Simulation summary

## CrFeCoSi (F-43m)
DFT (LDA) results
cell volume per atom: 10.4 Å^3/atom

## AgAuBaGeSn (C2, #5)
DFT-PBEsol results
lattice parameter a: 6.614 Å
b-axis lattice constant: 10.93 Å
unit cell dimension c: 4.673 Å
D$_{calc}$: 8.785 g/cm³
average distance from each atom to its closest neighbor: 2.836 Å
cell angle beta (conventional cell): 134.8 °

## CdCrF$_{6}$ (R$\bar{3}$, #148)
vdW-DF-cx results
remark: doubtful: it includes the strain energy of another functional's geometry
ΔE$_{f}$: -2.47 eV per atom

## AlIrMo$_{3}$Nb$_{3}$ (R3, #146)
DFT-HSE06 results
ΔE$_{f}$: -0.28 eV per atom

## Hf2RhCu3 (P4mm), at 4 GPa
vdW-DF3-opt1 results
cell volume per atom: 14.6 Å^3/atom

## CoNi$_{5}$ (P4/mmm, #123), [110] axis strained by +1.6%, remaining dimensions unchanged
r²SCAN+rVV10 results
density of states within about 0.2 eV of the Fermi energy: 1.080 states/eV per atom
spin polarization ratio near the Fermi energy: -75.45 %
largest local spin magnetic moment μ$_{spin}$: 1.996 Bohr magnetons

## Ga3AlAsSb3 (Cm)
DFT-r2SCAN results
direction-averaged hole mass m$_{h}$ (harmonic mean): 0.104 mₑ

## AlCuHg$_{2}$Se$_{4}$ (I$\bar{4}$, #82)
DFT-PBEsol results
lowest zone-center optical phonon frequency (negative if imaginary): 30.02 1/cm

## CdSbCl (P21/m)
rVV10 results
remark: without LO-TO splitting
highest Γ-point phonon frequency: 192 1/cm

## Co$_{3}$Cr$_{2}$Ta$_{6}$V (Immm, #71)
AM05 results
magnetization M: 0.19 μB/atom

## hafnon (HfO$_{4}$Si)
DFT-PBEsol results
cell volume per atom: 10.8 Å^3/atom
lab value: volume 10.73 Å³/atom (diffraction)

## LiLuS$_{2}$ (P$\bar{3}$m1, #164)
SCAN0 results
calculated band gap E$_{g}$: 3.90 eV

## N$_{5}$NbTa$_{3}$V (P3m1, #156)
PBEsol+DMFT results
largest persistent d-electron local moment in the paramagnet: 0.054 Bohr magnetons
maximum equal-time d-shell moment: 1.687 Bohr magnetons
mass enhancement factor: 1.122

## Ge$_{2}$MgPtSr (I$\bar{4}$m2, #119), +2.25% biaxial strain in (001), no Poisson relaxation
DFT-PBEsol results
lowest zone-center optical phonon frequency (negative if imaginary): 62.85 1/cm

## β-O$_{3}$Te, under 8 GPa pressure
DFT-r2SCAN results
lattice parameter a: 4.789 Å
unit cell dimension c: 13.01 Å
D$_{calc}$: 6.770 g/cm³
average distance from each atom to its closest neighbor: 1.900 Å
min. Te–1NN distance: 1.900 Å
d$_{max}$ from Te to its first coordination shell: 1.900 Å
lab value: O3Te (R-3c) at ambient pressure: a = 4.896, c = 13.022 Å (diffraction), density 5.07 g/cm³

## KN$_{3}$ (R$\bar{3}$m, #166)
DFT-r2SCAN results
conduction-band effective mass: 1.05 mₑ